First-principles data

Al5Zn (space group Pmma) by DFT (r2SCAN) => lattice constant a 8.823 Å, lattice constant b 2.798 Å, lattice constant c 7.697 Å, density 3.501 g/cm³, mean distance to the nearest neighbour 2.704 Å
Y4HfZr3O14 (space group #166), (0001)-plane biaxial strain: -3% by DFT (r2SCAN) => lattice constant a 7.186 Å, lattice constant c 18.60 Å, density 6.178 g/cm³, mean distance to the nearest neighbour 2.097 Å, shortest distance from O to its first shell of neighbours 2.043 Å, longest distance from O to its first shell of neighbours 2.301 Å
Ir2AgZn5 (space group #139) by DFT (r2SCAN) => lattice constant a 5.511 Å, lattice constant c 7.405 Å, density 12.10 g/cm³, mean distance to the nearest neighbour 2.688 Å, shortest distance from Ir to its first shell of neighbours 2.688 Å, longest distance from Ir to its first shell of neighbours 2.755 Å
Sr6In2O (space group #225) by DFT (r2SCAN) => lattice constant a 10.68 Å, density 4.209 g/cm³, mean distance to the nearest neighbour 2.841 Å, shortest distance from Sr to its first shell of neighbours 2.574 Å, longest distance from Sr to its first shell of neighbours 2.574 Å
C2H5N3O3 (space group #9), under 3 GPa by r2SCAN+D3(BJ) => lattice constant a 9.280 Å, lattice constant b 3.315 Å, lattice constant c 12.39 Å, density 2.088 g/cm³, mean distance to the nearest neighbour 1.088 Å, shortest distance from O to its first shell of neighbours 1.025 Å; vs experiment: C2H5N3O3 (Cc): a = 9.397, b = 3.673, c = 12.751 Å (single crystal, 77 K, single-crystal X-ray diffraction, on the paper's own axes)
InHSe (space group #2) by rev-vdW-DF2 => lattice constant a 4.050 Å, lattice constant b 4.050 Å, lattice constant c 10.69 Å, density 4.261 g/cm³, mean distance to the nearest neighbour 2.032 Å
RaPtCl6 (space group #166), (0001)-plane biaxial strain: +0.75% by hybrid DFT (HSE06) => lattice constant a 9.772 Å, lattice constant c 8.119 Å, density 4.703 g/cm³, mean distance to the nearest neighbour 2.439 Å, shortest distance from Pt to its first shell of neighbours 2.320 Å, longest distance from Pt to its first shell of neighbours 2.320 Å
CaPb2Br6 (space group #166) by r2SCAN+rVV10 => lattice constant a 4.336 Å, lattice constant c 56.61 Å, density 5.048 g/cm³, mean distance to the nearest neighbour 2.995 Å
BaSnZrTiO6 (space group #99), (001)-plane biaxial strain: -1.5% by DFT (r2SCAN) => lattice constant a 3.922 Å, lattice constant c 9.108 Å, density 5.822 g/cm³, mean distance to the nearest neighbour 2.069 Å, shortest distance from Ti to its first shell of neighbours 1.769 Å, longest distance from Ti to its first shell of neighbours 2.225 Å
Ba3In2Bi4 (space group #12) by DFT (r2SCAN) => lattice constant a 18.01 Å, lattice constant b 4.911 Å, lattice constant c 8.408 Å, density 6.966 g/cm³, mean distance to the nearest neighbour 3.203 Å, β of the conventional cell 108.7 °
Hf2B3C (space group #44) by DFT (r2SCAN) => lattice constant a 3.044 Å, lattice constant b 7.163 Å, lattice constant c 5.262 Å, density 11.62 g/cm³, mean distance to the nearest neighbour 1.980 Å, shortest distance from B to its first shell of neighbours 1.688 Å
C8H6BrN3O2 (space group #2), (001)-plane biaxial strain: +2.4% by r2SCAN+D3(BJ) => lattice constant a 4.806 Å, lattice constant b 9.739 Å, lattice constant c 9.460 Å, density 1.931 g/cm³, mean distance to the nearest neighbour 1.215 Å, shortest distance from Br to its first shell of neighbours 1.895 Å
TeSe2 (space group P21) by r2SCAN+D3(BJ) => lattice constant a 5.235 Å, lattice constant b 4.147 Å, lattice constant c 8.820 Å, density 5.071 g/cm³, mean distance to the nearest neighbour 2.467 Å, β of the conventional cell 102.4 °
Ba2AuAg3Sn4 (space group #115) by DFT (r2SCAN) => lattice constant a 4.833 Å, lattice constant c 11.43 Å, density 7.896 g/cm³, mean distance to the nearest neighbour 2.976 Å
PtZn2Ge (space group #194), (0001)-plane biaxial strain: -3% by DFT (r2SCAN) => lattice constant a 4.166 Å, lattice constant c 8.090 Å, density 10.88 g/cm³, mean distance to the nearest neighbour 2.517 Å, shortest distance from Zn to its first shell of neighbours 2.629 Å, longest distance from Zn to its first shell of neighbours 2.832 Å
IrRh3 (space group #221) by DFT (r2SCAN) => lattice constant a 3.815 Å, density 14.97 g/cm³, mean distance to the nearest neighbour 2.698 Å
NbP2 (space group C2/m), -2% biaxial strain in the (010) plane by DFT (r2SCAN) => lattice constant a 8.693 Å, lattice constant b 3.337 Å, lattice constant c 7.407 Å, density 5.476 g/cm³, mean distance to the nearest neighbour 2.423 Å, shortest distance from Nb to its first shell of neighbours 2.543 Å; vs experiment: unstrained NbP2 (C2/m): density 5.392 g/cm³ (X-ray)
B3N2P (space group #42), under 1 GPa by r2SCAN+D3(BJ) => lattice constant a 2.700 Å, lattice constant b 6.892 Å, lattice constant c 14.38 Å, density 2.269 g/cm³, mean distance to the nearest neighbour 1.507 Å, shortest distance from P to its first shell of neighbours 1.745 Å
PdNiSn6 (space group #2) by DFT (PBEsol) => lattice constant a 5.769 Å, lattice constant b 5.919 Å, lattice constant c 6.585 Å, density 7.784 g/cm³, mean distance to the nearest neighbour 2.534 Å
GdVO4 (space group I41/amd), +1.5% uniaxial strain along [110] by DFT (PBEsol) => lattice constant a 7.202 Å, lattice constant c 6.294 Å, density 5.540 g/cm³, mean distance to the nearest neighbour 1.815 Å, shortest distance from O to its first shell of neighbours 1.712 Å, longest distance from O to its first shell of neighbours 1.712 Å; vs experiment: unstrained GdVO4 (zircon, I41/amd): a = 7.218, c = 6.356 Å (X-ray powder diffraction), density 5.48 g/cm³ (single crystal)
La3SnN2 (space group #139), under 2 GPa by DFT (r2SCAN) => lattice constant a 4.860 Å, lattice constant c 12.22 Å, density 6.482 g/cm³, mean distance to the nearest neighbour 2.607 Å, shortest distance from Sn to its first shell of neighbours 3.437 Å, longest distance from Sn to its first shell of neighbours 4.186 Å
Fe7Al2 (space group #164), under 5 GPa by DFT (PBEsol) => lattice constant a 3.971 Å, lattice constant c 7.266 Å, density 7.445 g/cm³, mean distance to the nearest neighbour 2.375 Å, shortest distance from Fe to its first shell of neighbours 2.316 Å, longest distance from Fe to its first shell of neighbours 2.816 Å
In5N3As2 (space group I4/mmm), at 3 GPa by DFT (r2SCAN) => lattice constant a 3.570 Å, lattice constant c 26.78 Å, density 7.454 g/cm³, mean distance to the nearest neighbour 2.323 Å, shortest distance from N to its first shell of neighbours 2.178 Å, longest distance from N to its first shell of neighbours 2.524 Å
C7H10O5 (space group #1), under 3 GPa by r2SCAN+D3(BJ) => lattice constant a 4.793 Å, lattice constant b 5.259 Å, lattice constant c 6.700 Å, density 1.822 g/cm³, mean distance to the nearest neighbour 1.114 Å, shortest distance from C to its first shell of neighbours 1.084 Å
In (space group #223) by DFT (r2SCAN) => lattice constant a 6.002 Å, density 7.053 g/cm³, mean distance to the nearest neighbour 3.090 Å; vs experiment: In (phase not stated): density 7.28 g/cm³ (4.2 K)
Li4CdN2 (space group #12), (0001)-plane biaxial strain: +1.2% by DFT (r2SCAN) => lattice constant a 6.302 Å, lattice constant b 3.638 Å, lattice constant c 7.145 Å, density 3.568 g/cm³, mean distance to the nearest neighbour 2.049 Å, shortest distance from Li to its first shell of neighbours 2.011 Å
CuZr (space group #8) by DFT (PBEsol) => lattice constant a 6.403 Å, lattice constant b 8.160 Å, lattice constant c 5.374 Å, density 7.607 g/cm³, mean distance to the nearest neighbour 2.617 Å, β of the conventional cell 105.7 °; vs experiment: CuZr (amorphous): density 7.3 g/cm³ (melt-spun metallic glass ribbon)
AsSeCl (space group #11) by rev-vdW-DF2 => lattice constant a 6.064 Å, lattice constant b 3.735 Å, lattice constant c 6.490 Å, density 4.278 g/cm³, mean distance to the nearest neighbour 2.616 Å, β of the conventional cell 91.00 °
FeZn6 (space group #225), (111)-plane biaxial strain: +1% by DFT (PBEsol) => lattice constant a 7.363 Å, density 7.459 g/cm³, mean distance to the nearest neighbour 2.590 Å, shortest distance from Zn to its first shell of neighbours 2.590 Å, longest distance from Zn to its first shell of neighbours 2.616 Å, strain normal to the (111) plane -0.553 %
Pd5AuSn3 (space group #193), under 2.5 GPa by DFT (r2SCAN) => lattice constant a 7.918 Å, lattice constant c 5.594 Å, density 11.87 g/cm³, mean distance to the nearest neighbour 2.678 Å
B20 CrGe by DFT (PBEsol) => lattice constant a 4.700 Å, density 7.971 g/cm³, mean distance to the nearest neighbour 2.379 Å; vs experiment: a = 4.798 Å
GaBi (space group #87), under 3 GPa by DFT (r2SCAN) => lattice constant a 11.12 Å, lattice constant c 3.198 Å, density 9.365 g/cm³, mean distance to the nearest neighbour 2.861 Å, shortest distance from Bi to its first shell of neighbours 2.953 Å, longest distance from Bi to its first shell of neighbours 3.792 Å